PtC10N2H8Cl2F2 (P-1): calculated and measured properties

Volume. In the lab it is 11.95 Å³/atom (150 K, diffraction). Calculations give 11.56 Å³/atom with r2SCAN+D3(BJ), 11.7 Å³/atom with r2SCAN+D3(BJ)-ATM+SOC, 11.38 Å³/atom with r2SCAN+rVV10, 11.75 Å³/atom with HSE06+D3(BJ), 11.3 Å³/atom with PET-OMAD-S+D3(BJ) (machine-learned potential) and 11.62 Å³/atom with rVV10.